Crystal & Space group & Case & Method & Remark & Result & observed \\
\hline
barium tetrathiophosphate (Ba$_{3}$P$_{2}$S$_{8}$) & P$\bar{3}$m1 & - & r2SCAN & - & net spin moment 0.0 μB per atom & - \\
Cu$_{2}$GeTe$_{2}$Se & Imm2 & - & r2SCAN & - & heat of formation -0.2 eV per atom & - \\
Ti$_{4}$NiBi$_{2}$ & I4/mcm & - & r2SCAN & - & bulk modulus B$_{0}$ 89 GPa & - \\
Sr$_{2}$CdTeO$_{6}$ & P2$_{1}$/c & - & r2SCAN & without LO-TO splitting & top zone-centre optical mode 718 cm⁻¹ & - \\
Zr$_{2}$SbP & P6$_{3}$/mmc & - & r2SCAN & - & density 6.53 g/cc; energy relative to the most stable decomposition products -103 meV/atom; cohesion energy 5.61 eV per atom; density of states at the Fermi level 0.25 per eV per atom & - \\
K$_{3}$B$_{6}$O$_{10}$Br & R3m & (21$\bar{3}$1)-oriented surface & r2SCAN+rVV10 & perhaps lowered by a distortion & specific surface energy 0.8 J/m2 & - \\
Co(NO3)2·2H2O & P21/c & - & HSE06 & - & HSE06 mean altermagnetic band splitting 0.010 eV & - \\
Mg$_{15}$HgIn$_{4}$ & P4/mmm & - & r2SCAN & - & net spin moment 0.0 μB per atom & - \\
Ti2ZnIn & P4/mmm & (100) surface & PBEsol & - & specific surface energy 1.7 J/m2 & - \\
W3MoS8 & P-6m2 & - & HSE06 & - & calculated direct band gap 1.87 eV & Mo0.25W0.75S2 (alloy, P63/mmc): optical gap = 1.9 eV (1 layer, reflectance contrast at room temperature) \\
Ca$_{2}$ZnN & Cmcm & - & PBEsol & - & density 3.35 g/cc; energy relative to the most stable decomposition products 63 meV/atom; density of states at the Fermi level 0.40 per eV per atom & - \\
AsTe & Fm$\bar{3}$m & - & r2SCAN+rVV10 & - & modulus of rigidity 23 GPa; elastic modulus 62 GPa & - \\
α-germanium(II) selenide & - & - & HSE06+D3 & - & cell volume per atom 23 Å³/atom & volume = 22.91 Å³/atom (diffraction) \\
RbCu$_{4}$S$_{3}$ & P4/mmm & (001)-oriented surface & r2SCAN & - & specific surface energy 0.4 J/m2 & - \\
Y$_{2}$FeAl$_{3}$ & R$\bar{3}$m & - & r2SCAN & - & cell volume per atom 19 Å³/atom & - \\
alpha-GeTe & R3m & - & AFQMC on cohesion (with the RPA's size correction) & - & cohesive energy from auxiliary-field quantum Monte Carlo 3.209 eV per atom; correlation fraction of the cohesive energy (E$_{coh}$^corr/E$_{coh}$) 67 % & cohesive energy = 589 kJ/mol (heats of formation) \\